Relaxed structures from a DFT study of interstitial Fe in GaN (P63mc)

They can include metastable forms, forms that only their symmetry keeps from distorting, and reference structures, such as a clean host or a free molecule. Many lattices were held, and may come from another functional.

A supercell with the defect (1 Fe, 36 Ga and 36 N atoms, charge +3, net moment 5 μB), relaxed in r2SCAN:
73
Lattice="9.567 0 0 4.7835 8.2853 0 0 0 10.3854" pbc="T T T"
Ga 3.205 1.852 0.004
Ga 6.366 1.852 0.004
Ga 4.786 4.589 0.004
Ga 7.963 4.599 -0.001
Ga 11.176 4.599 -0.001
Ga 9.569 7.381 -0.001
Fe 0 0.001 1.199
N 9.564 1.793 1.943
N 7.963 4.597 1.948
N 11.165 4.597 1.948
N 6.336 7.386 1.943
N 9.564 7.37 1.948
N 12.793 7.385 1.943
N 3.21 1.853 1.955
N 6.351 1.853 1.955
N 4.781 4.573 1.955
Ga 4.781 0.921 2.619
Ga 3.188 3.679 2.619
Ga 6.373 3.679 2.619
Ga 9.564 3.713 2.603
Ga 7.998 6.426 2.603
Ga 11.13 6.425 2.603
Ga 1.725 0.996 2.736
Ga 7.836 0.995 2.736
Ga 4.781 6.288 2.736
N 9.57 3.676 4.536
N 7.968 6.451 4.536
N 11.171 6.451 4.536
N 1.605 0.927 4.617
N 4.786 0.93 4.559
N 7.967 0.927 4.617
N 3.198 3.681 4.559
N 6.375 3.681 4.559
N 4.786 6.437 4.617
Ga 3.216 1.858 5.238
Ga 6.356 1.858 5.238
Ga 9.569 1.86 5.223
Ga 4.786 4.577 5.238
Ga 7.967 4.601 5.177
Ga 11.172 4.601 5.177
Ga 6.394 7.359 5.223
Ga 9.569 7.376 5.177
Ga 12.745 7.359 5.223
N 7.961 4.596 7.122
N 11.167 4.596 7.122
N 9.564 7.372 7.122
N 3.191 1.842 7.179
N 6.37 1.842 7.179
N 9.564 1.847 7.174
N 4.781 4.595 7.179
N 6.382 7.358 7.174
N 12.746 7.358 7.174
Ga 9.564 3.715 7.729
Ga 7.999 6.425 7.729
Ga 11.129 6.425 7.729
Ga 1.598 0.922 7.754
Ga 4.781 0.913 7.798
Ga 7.963 0.922 7.754
Ga 3.182 3.683 7.797
Ga 6.38 3.683 7.797
Ga 4.781 6.435 7.754
N 9.57 3.763 9.698
N 8.042 6.407 9.698
N 11.097 6.408 9.698
N 1.582 0.914 9.765
N 4.786 0.92 9.754
N 7.991 0.914 9.765
N 3.189 3.686 9.754
N 6.383 3.686 9.754
N 4.786 6.464 9.765
Ga 9.569 1.985 10.183
Ga 6.502 7.297 10.183
Ga 12.637 7.297 10.183

A supercell with the defect (1 Fe, 96 Ga and 96 N atoms, charge +3, net moment 5 μB), relaxed in r2SCAN:
193
Lattice="12.756 0 0 6.378 11.047 0 0 0 15.5782" pbc="T T T"
Ga 3.211 1.855 0.001
Ga 9.546 1.855 0.001
Ga 6.379 7.34 0.001
Fe 12.753 -0.001 1.192
N 6.377 1.844 1.949
N 12.756 1.794 1.939
N 4.786 4.6 1.949
N 7.968 4.6 1.949
N 11.159 4.595 1.949
N 14.352 4.594 1.949
N 9.559 7.366 1.949
N 12.756 7.364 1.948
N 15.952 7.366 1.949
N 11.155 10.131 1.949
N 14.355 10.132 1.949
N 17.578 10.149 1.94
N 7.932 10.15 1.938
N 3.221 1.86 1.955
N 9.533 1.861 1.955
N 6.378 7.325 1.955
Ga 4.811 0.922 2.612
Ga 7.942 0.922 2.612
Ga 3.204 3.706 2.612
Ga 6.377 3.681 2.604
Ga 9.55 3.707 2.612
Ga 12.755 3.727 2.608
Ga 4.77 6.417 2.612
Ga 7.985 6.417 2.612
Ga 11.167 6.447 2.602
Ga 14.344 6.447 2.602
Ga 9.606 9.182 2.608
Ga 12.755 9.199 2.602
Ga 15.904 9.182 2.609
Ga 1.734 1.001 2.731
Ga 11.019 1.002 2.732
Ga 6.377 9.042 2.732
N 12.757 3.672 4.543
N 11.161 6.444 4.548
N 14.353 6.444 4.548
N 9.559 9.211 4.543
N 12.757 9.208 4.548
N 15.955 9.211 4.544
N 1.602 0.925 4.61
N 4.784 0.921 4.557
N 7.974 0.922 4.557
N 11.155 0.925 4.61
N 3.19 3.682 4.557
N 6.379 3.682 4.553
N 9.567 3.682 4.557
N 4.785 6.444 4.557
N 7.972 6.444 4.557
N 6.379 9.197 4.61
Ga 6.379 1.845 5.208
Ga 3.219 1.859 5.241
Ga 9.538 1.859 5.241
Ga 12.757 1.857 5.24
Ga 4.788 4.601 5.207
Ga 7.97 4.601 5.208
Ga 11.158 4.606 5.203
Ga 14.356 4.606 5.203
Ga 6.379 7.33 5.241
Ga 9.568 7.36 5.203
Ga 12.757 7.365 5.195
Ga 15.946 7.36 5.204
Ga 7.987 10.119 5.24
Ga 11.167 10.129 5.203
Ga 14.347 10.129 5.204
Ga 17.527 10.119 5.24
N 11.162 4.6 7.15
N 14.349 4.6 7.149
N 9.565 7.366 7.15
N 12.755 7.364 7.141
N 15.946 7.366 7.15
N 11.158 10.126 7.149
N 14.352 10.126 7.15
N 3.191 1.842 7.173
N 6.377 1.841 7.154
N 9.564 1.842 7.173
N 12.755 1.841 7.173
N 4.784 4.602 7.154
N 7.971 4.602 7.154
N 6.377 7.361 7.173
N 7.972 10.126 7.173
N 17.539 10.126 7.173
Ga 1.597 0.922 7.811
Ga 4.789 0.919 7.8
Ga 7.966 0.919 7.8
Ga 11.157 0.922 7.811
Ga 3.19 3.688 7.8
Ga 6.377 3.682 7.799
Ga 9.565 3.688 7.8
Ga 12.756 3.689 7.801
Ga 4.779 6.439 7.8
Ga 7.976 6.439 7.8
Ga 11.164 6.445 7.784
Ga 14.347 6.445 7.784
Ga 6.377 9.201 7.811
Ga 9.573 9.202 7.801
Ga 12.755 9.202 7.784
Ga 15.938 9.201 7.801
N 11.164 6.446 9.736
N 14.349 6.446 9.736
N 12.757 9.204 9.736
N 1.595 0.922 9.766
N 4.786 0.923 9.751
N 7.971 0.923 9.751
N 11.162 0.922 9.766
N 3.192 3.684 9.751
N 6.379 3.683 9.751
N 9.565 3.684 9.751
N 12.756 3.686 9.755
N 4.785 6.442 9.751
N 7.972 6.442 9.751
N 6.379 9.206 9.766
N 9.57 9.205 9.755
N 15.943 9.205 9.755
Ga 3.197 1.846 10.381
Ga 6.378 1.845 10.385
Ga 9.56 1.846 10.381
Ga 12.757 1.849 10.379
Ga 4.787 4.602 10.386
Ga 7.97 4.602 10.385
Ga 11.155 4.61 10.371
Ga 14.357 4.61 10.371
Ga 6.379 7.357 10.381
Ga 9.57 7.356 10.371
Ga 12.757 7.366 10.373
Ga 15.943 7.356 10.371
Ga 7.979 10.124 10.379
Ga 11.171 10.13 10.371
Ga 14.342 10.13 10.371
Ga 17.535 10.124 10.379
N 3.191 1.843 12.349
N 6.377 1.843 12.345
N 9.563 1.843 12.35
N 4.784 4.602 12.345
N 7.97 4.602 12.345
N 11.149 4.61 12.329
N 14.361 4.61 12.329
N 6.377 7.361 12.35
N 9.567 7.351 12.329
N 12.755 7.364 12.335
N 15.944 7.351 12.329
N 11.172 10.132 12.329
N 14.338 10.132 12.329
N 12.755 1.852 12.36
N 7.981 10.121 12.36
N 17.529 10.121 12.361
Ga 1.602 0.925 12.93
Ga 11.153 0.925 12.931
Ga 12.755 3.726 12.915
Ga 6.378 9.196 12.931
Ga 9.604 9.183 12.916
Ga 15.906 9.183 12.915
Ga 4.789 0.921 12.971
Ga 7.965 0.921 12.971
Ga 3.191 3.688 12.971
Ga 6.377 3.682 12.975
Ga 9.563 3.688 12.971
Ga 4.779 6.438 12.971
Ga 7.975 6.438 12.971
Ga 11.164 6.446 12.965
Ga 14.347 6.446 12.965
Ga 12.755 9.202 12.965
N 4.78 0.919 14.936
N 7.978 0.919 14.936
N 3.185 3.681 14.936
N 6.378 3.683 14.935
N 9.572 3.681 14.936
N 12.756 3.776 14.893
N 4.784 6.45 14.936
N 7.973 6.449 14.936
N 11.167 6.447 14.928
N 14.347 6.448 14.928
N 9.648 9.159 14.893
N 12.757 9.202 14.928
N 15.866 9.16 14.893
N 1.579 0.913 14.954
N 11.179 0.913 14.955
N 6.379 9.225 14.956
Ga 12.757 1.994 15.373
Ga 8.105 10.052 15.373
Ga 17.408 10.051 15.372
Ga 6.378 1.848 15.57
Ga 4.789 4.6 15.57
Ga 7.967 4.6 15.571
Ga 11.139 4.631 15.572
Ga 14.374 4.631 15.572
Ga 9.58 7.331 15.572
Ga 15.934 7.332 15.572
Ga 12.757 7.366 15.57
Ga 11.197 10.133 15.572
Ga 14.316 10.134 15.572

A supercell with the defect (1 Fe, 36 Ga and 36 N atoms, charge +3, net moment 5 μB), relaxed in HSE06 with r2SCAN's correction to the forces for the k-mesh:
73
Lattice="9.5511 0 0 4.7755 8.2715 0 0 0 10.3603" pbc="T T T"
Ga 3.199 1.848 0.007
Ga 6.356 1.848 0.007
Ga 4.778 4.582 0.007
Fe 4.775 8.27 1.175
N 9.548 1.782 1.934
N 7.95 4.589 1.944
N 11.146 4.589 1.945
N 6.319 7.377 1.935
N 9.549 7.357 1.945
N 12.779 7.377 1.934
N 3.203 1.849 1.954
N 6.342 1.848 1.954
N 4.773 4.567 1.954
Ga 4.773 0.92 2.612
Ga 3.184 3.673 2.612
Ga 6.362 3.672 2.612
Ga 9.548 3.706 2.595
Ga 7.984 6.416 2.596
Ga 11.113 6.416 2.596
Ga 1.722 0.994 2.732
Ga 7.824 0.995 2.732
Ga 4.773 6.277 2.733
N 4.778 0.929 4.549
N 3.193 3.675 4.549
N 6.364 3.675 4.549
N 9.554 3.669 4.524
N 7.953 6.441 4.525
N 11.154 6.441 4.525
N 1.602 0.926 4.608
N 7.954 0.926 4.608
N 4.778 6.427 4.609
Ga 3.211 1.855 5.226
Ga 6.345 1.855 5.226
Ga 9.553 1.856 5.211
Ga 4.778 4.569 5.226
Ga 7.953 4.593 5.161
Ga 11.153 4.593 5.161
Ga 6.383 7.347 5.211
Ga 12.724 7.347 5.211
Ga 9.553 7.364 5.161
N 7.947 4.588 7.103
N 11.149 4.588 7.103
N 9.548 7.36 7.103
N 3.185 1.838 7.165
N 6.36 1.838 7.165
N 9.548 1.844 7.162
N 4.773 4.588 7.165
N 6.372 7.346 7.162
N 12.725 7.346 7.162
Ga 1.596 0.921 7.737
Ga 7.95 0.921 7.737
Ga 9.549 3.712 7.706
Ga 4.773 6.424 7.737
Ga 7.989 6.413 7.705
Ga 11.108 6.413 7.705
Ga 4.773 0.912 7.779
Ga 3.177 3.677 7.779
Ga 6.369 3.677 7.779
N 4.778 0.918 9.733
N 3.183 3.68 9.733
N 6.372 3.68 9.733
N 9.554 3.76 9.673
N 8.033 6.394 9.673
N 11.074 6.394 9.673
N 1.572 0.908 9.751
N 7.983 0.909 9.75
N 4.778 6.462 9.751
Ga 9.553 1.992 10.147
Ga 6.501 7.279 10.146
Ga 12.605 7.279 10.145
Ga 7.95 4.591 10.359
Ga 11.156 4.591 10.359
Ga 9.553 7.368 10.359

A supercell with the defect (1 Fe, 36 Ga and 36 N atoms, charge +3, net moment 5 μB), relaxed in PBEsol with r2SCAN's correction to the forces for the k-mesh:
73
Lattice="9.5416 0 0 4.7708 8.2633 0 0 0 10.3637" pbc="T T T"
Ga 3.198 1.847 0.002
Ga 6.349 1.847 0.002
Ga 4.773 4.576 0.002
Ga 7.942 4.587 -0.001
Fe 9.54 0.002 1.231
N 3.202 1.848 1.948
N 6.333 1.848 1.948
N 9.538 1.796 1.943
N 4.768 4.559 1.948
N 7.941 4.585 1.944
N 11.136 4.584 1.943
N 6.325 7.363 1.941
N 9.539 7.351 1.943
N 12.751 7.36 1.942
Ga 4.768 0.917 2.612
Ga 3.179 3.67 2.612
Ga 6.357 3.67 2.612
Ga 9.538 3.706 2.599
Ga 7.979 6.407 2.599
Ga 11.098 6.407 2.599
Ga 1.722 0.993 2.729
Ga 7.813 0.993 2.729
Ga 4.768 6.269 2.728
N 4.774 0.927 4.548
N 3.189 3.672 4.548
N 6.359 3.672 4.548
N 9.545 3.668 4.528
N 7.948 6.434 4.527
N 11.141 6.433 4.527
N 1.601 0.925 4.606
N 7.947 0.925 4.606
N 4.774 6.421 4.606
Ga 3.208 1.854 5.226
Ga 6.339 1.854 5.226
Ga 9.544 1.856 5.21
Ga 4.774 4.564 5.225
Ga 7.946 4.589 5.168
Ga 11.142 4.589 5.168
Ga 6.378 7.34 5.21
Ga 12.711 7.34 5.21
Ga 9.544 7.357 5.168
N 7.94 4.584 7.109
N 11.137 4.584 7.109
N 9.538 7.352 7.109
N 3.184 1.837 7.162
N 6.352 1.837 7.162
N 9.539 1.842 7.156
N 4.768 4.581 7.162
N 6.365 7.338 7.156
N 12.712 7.338 7.156
Ga 1.594 0.92 7.735
Ga 7.942 0.919 7.736
Ga 9.539 3.703 7.717
Ga 4.768 6.417 7.735
Ga 7.976 6.409 7.717
Ga 11.101 6.409 7.717
Ga 4.768 0.911 7.781
Ga 3.173 3.673 7.781
Ga 6.363 3.673 7.781
N 1.585 0.916 9.737
N 4.774 0.918 9.732
N 7.963 0.916 9.738
N 3.181 3.676 9.732
N 6.367 3.676 9.732
N 9.545 3.747 9.682
N 4.773 6.438 9.737
N 8.016 6.394 9.682
N 11.072 6.394 9.682
Ga 9.545 1.966 10.163
Ga 6.472 7.284 10.166
Ga 12.615 7.283 10.165
Ga 11.146 4.587 10.362
Ga 9.544 7.361 10.362
